| Formula | Space group | Method | Mean atomic volume [Å^3/atom] | measured |
|---|---|---|---|---|
| Ag5Ta4O12 | F-43m | r²SCAN | 13.6 | - |
| Zn2InGaAs2Te2 | Pm | r²SCAN+rVV10 | 26.6 | - |
| Zr3Ta8C7 | P-3m1 | r²SCAN | 13.6 | - |
| orthorhombic Ca$_3$Pd$_{15}$Ag$_2$ | Cmmm, No. 65 | r²SCAN | 16.4 | - |
| orthorhombic MgNiIr$_5$CdB$_2$ | Cmmm, No. 65 | r²SCAN+U | 13.0 | - |
| trigonal Sc$_2$RhTe$_6$ | P$\bar{3}$1m, No. 162 | rev-vdW-DF2 | 28.1 | - |
| hexagonal Zr$_5$Sn$_3$O | P6$_3$/mcm, No. 193 | r²SCAN | 19.8 | - |
| Cu1 Pr1 S2 | P2_1/c | r²SCAN | 20.3 | volume = 20.10 Å³/atom (diffraction) |
| half-Heusler MgPdSb | - | r²SCAN | 20.8 | - |
| tetragonal Gd$_2$Si$_2$O$_7$ | P4$_1$2$_1$2, No. 92 | r²SCAN | 12.6 | Gd2Si2O7 (P-1): volume = 12.29 Å³/atom (diffraction) |
| triclinic Co$_8$Se$_3$S$_{13}$ | P1, No. 1 | r²SCAN | 14.6 | - |
| chalcopyrite CdGeAs$_2$ | - | r²SCAN | 25.3 | - |
| NiBeP | F-43m | r²SCAN | 11.5 | - |
| hexagonal CrAs | P6$_3$/mmc, No. 194 | r²SCAN | 16.7 | CrAs (Pnma): volume = 15.57 Å³/atom (diffraction) |
| trigonal Ra$_2$Pt | P$\bar{3}$m1, No. 164 | r²SCAN+rVV10 | 47.6 | - |
| monoclinic Li$_3$In$_3$SiTe$_4$Se$_4$ | Pc, No. 7 | r²SCAN+rVV10 | 29.7 | - |
| rhombohedral GeNb$_4$Se$_8$ | R3m, No. 160 | r²SCAN+rVV10 | 22.2 | - |
| tetragonal Pb$_2$ZrTiO$_6$ | I4mm, No. 107 | r²SCAN | 13.6 | - |
| K2LiAg3Sb2S8 | P-4 | r²SCAN | 25.1 | - |
| tetragonal AcRu$_2$Ge$_2$ | I4/mmm, No. 139 | r²SCAN | 19.8 | - |
| monoclinic BiGaF$_8$ | C2/m, No. 12 | HSE06+D3 | 13.8 | - |
| orthorhombic AgCu$_2$TaTe$_2$S$_2$ | Cmm2, No. 35 | r²SCAN | 25.8 | - |
| YCu31O48 | R3 | r²SCAN+U | 9.7 | - |
| rhombohedral LaGaO$_3$ | - | r²SCAN+U | 11.8 | volume = 11.91 Å³/atom (diffraction) |